Simulation summary

Lu2Hf2O7 (C2/m) by a search for hops corrected in HSE06 (with a learned potential, which alone relaxed some or all structures) -> migration barrier for interstitial Cu along the easiest path, by HSE06 0.27 eV
PbSrCs2F6 (Cmcm, No. 63), nonmagnetic calculation by DFT-HSE06 -> computed least direct gap 4.74 eV, density 4.79 g/cm³
NiCu3Te8 (R-3, No. 148) by DFT-r2SCAN -> volume 23.9 Å³ per atom
Pb2ZnSF4 (Pm) by DFT-r2SCAN -> energy of formation -2.08 eV per atom
Ga4ZnPt4Si3 (P-42m, No. 111), (212) facet by DFT-r2SCAN -> surface energy 1.14 J/m²
GeSeS (P-1, No. 2) by DD-RSH-CAM with spin-orbit coupling -> computed excess of the least direct gap over the band gap by DD-RSH-CAM 0.35 eV
NbNaTe2 (R3m, No. 160) by r2SCAN+rVV10 -> density 6.14 g/cm³, energy above competing phases 12 meV/atom, cohesive energy 3.99 eV/atom
CoLi2N (P-3m1, No. 164) by r2SCAN, for its lowest face -> surface energy 0.50 J/m², ionisation energy of the face 2.76 eV
TcV3O6 (R3, No. 146) by r2SCAN+U -> bulk modulus 207 GPa
Y2Ca4GeSe5 (C2/m, No. 12) by DFT-r2SCAN -> net moment 0.00 μB per atom
Pd3Sn2Ge (Pnma) by DFT-r2SCAN -> bulk modulus 118 GPa
Ru7W (P-6m2, No. 187), (0001) facet by DFT-r2SCAN (remark: on the WRu3 side of (0001), O next to W, H to Ru) -> energy of H2O's fragments side by side in r2SCAN -1.49 eV
SnRu4Ta2Ge (I41/amd, No. 141) by DFT-r2SCAN -> bulk modulus 252 GPa
Hf10C6As5 (P2/m) by DFT-r2SCAN -> volume 15.9 Å³ per atom
TiGaAl2 (I4/mmm), (112) surface by DFT-r2SCAN -> surface energy 1.56 J/m²
PbCrO4 (P21/c) by G0W0 with spin-orbit coupling -> computed band gap 3.41 eV [measured: band gap 2.3 eV (monazite, monoclinic P21/n, optical absorption)]